DFT results

crystal; space group; case; method; remark; result; observed
S3SeW2; -; 2D sheet; HSE06; doubtful; electron affinity 3.9 eV; -
BrCl2CsPb perovskite; P4/mmm; -; SevenNet-l3i5 (machine-learned potential); -; energy of formation -1.5 eV per atom; -
cubic Co4NbW; F-43m; -; PET-OMat-S (machine-learned potential); -; energy of formation -0.1 eV per atom; -
cubic Ga4P3Sb; P-43m; -; PBEsol; -; "density 4.646 g/cm³; mean distance to the nearest neighbour 2.411 Å; lattice constant a 5.608 Å; mean distance from the Sb site to its 4 nearest neighbours 2.551 Å"; -
hexagonal GaP; P-6m2; -; SCAN; -; "density of states within about 0.2 eV of the Fermi level 0.357 states/eV per atom; mean Fermi velocity 11.17 10⁵ m/s"; -
trigonal AuGe2SbTe5; P3m1; -2% (0001) biaxial strain; PBE; -; volume 28 Å³ per atom; -
fluorite-type NiSi2; -; uniaxial [110] strain of -0.75%; PBE; -; lowest optical phonon at the zone centre (negative if imaginary) 295.2 cm⁻¹; -
orthorhombic Al2HfO6Pb; Imm2; -; MACE-MPA-0+D3(BJ) (machine-learned potential); -; energy of formation -2.8 eV per atom; -
KTi2CP; P4mm; -1.5% biaxial strain in the (110) plane; MACE-MPA-0 (machine-learned potential); without LO-TO splitting; top optical phonon 430 cm⁻¹; -
B4 OZn; -; +3% equibiaxial strain in (11-20), other strain components zero; rigid-ion Morse (force field); -; "energy relative to the unstrained cell 19.29 meV/atom; mean in-plane stress, positive in tension 8.278 GPa"; -
BiSbSe3; -; 2D sheet, uniaxial ε = +1% along the shortest lattice translation; HSE06@PBE; -; calculated band gap 1.1 eV; -
rhombohedral CdO3Si; R-3c; in the MgSiO3 lattice; rSCAN; -; calculated band gap 3.7 eV; unstrained CdO3Si (P21/c): band gap = 5.1 eV (powder, 10 K, synchrotron UV-VUV luminescence excitation edge)
trigonal CdSSeZn; P3m1; uniaxial [0001] strain of +3.6%; LAK; -; mean electron mass 0.17 electron masses; -
Ge3C; R3m; -; PBEsol; -; density of states within about 0.2 eV of the Fermi level 0.157 states/eV per atom; -
tetragonal GaO6Sr2Ta; P4/mbm; -; SevenNet-l3i5 (machine-learned potential); -; energy relative to the I4/m order 20.34 meV/atom; -
monoclinic Cd2MgO4Zn; Pm; +1.6% (100) biaxial strain; HSE06@PBE; -; calculated smallest direct gap 2.055 eV; -
tetragonal AlCu9Pt2; P4/mmm; -; PBEsol; -; energy of formation -0.2 eV per atom; -
S4SnZr; -; 2D sheet, +1.6% in-plane uniaxial strain perpendicular to the shortest lattice vector; r2SCAN; -; electron affinity 6.3 eV; -
monoclinic As4S3Te3; C2/m; -; PBE+D3(BJ); -; volume 24 Å³ per atom; -
Sc3W3Bi2; Amm2; at 2 GPa; PBE; -; volume 21 Å³ per atom; -
FeCo2Pt; Pmm2; +1.6% uniaxial strain along [010]; PBEsol; -; "density of states within about 0.2 eV of the Fermi level 0.931 states/eV per atom; spin polarisation near the Fermi level -58.35 %; largest spin moment on one atom 2.713 μB; energy relative to the unstrained cell 3.125 meV/atom; uniaxial stress, positive in tension 5.264 GPa"; -
orthorhombic MnRu3; Pmmm; -; WC; -; net moment 0.4 μB per atom; -
CuPt-ordered AlAs2Ga; -; +3% axial strain along [1-100] at fixed cross-section; HSE06@PBE; -; calculated smallest direct gap 0.990 eV; -
trigonal CGeSi2; P3m1; -; rev-vdW-DF2; -; volume 15 Å³ per atom; -
rhombohedral In2SSe; R3m; uniaxial [0001] strain of +1.5%; PET-OMat-S+D3(BJ) (machine-learned potential); -; lowest optical phonon at the zone centre (negative if imaginary) 46.23 cm⁻¹; -
monoclinic O3PbTe; P21/m; +2% axial strain along [010] at fixed cross-section; HSE06@PBE; -; calculated band gap 3.5 eV; -
tetragonal Al2LaO6Sc; I-42m; -; r2SCAN; -; hole mass (harmonic mean over directions) 1.063 m_e; -
monoclinic LiO4V2; P21/m; uniaxial [001] strain of -3%; PBE+rVV10L; -; "density of states within about 0.4 eV of the Fermi level 0.514 states/eV per atom; spin polarisation near the Fermi level 91.78 %; largest spin moment on one atom 1.383 μB"; -
rhombohedral O6Pb2SnTi; R3m; uniaxial [0001] strain of +1.6%; HSE06; -; calculated band gap 3.9 eV; -
orthorhombic Ag2AsLi2Sb3Sn2; Fmm2; -; SevenNet-l3i5 (machine-learned potential); -; energy of formation -0.2 eV per atom; -
rhombohedral Bi2Pt2SrZr; R3m; +0.75% (0001) biaxial strain; PBEsol; -; "lattice constant a 4.706 Å; lattice constant c 23.77 Å; density 10.79 g/cm³; mean distance to the nearest neighbour 2.775 Å; shortest distance from Sr to its first shell of neighbours 3.056 Å; longest distance from Sr to its first shell of neighbours 3.408 Å"; -
C40 CrSi2; -; -1.5% (0001) biaxial strain; PBEsol; -; lowest optical phonon at the zone centre (negative if imaginary) 208.9 cm⁻¹; -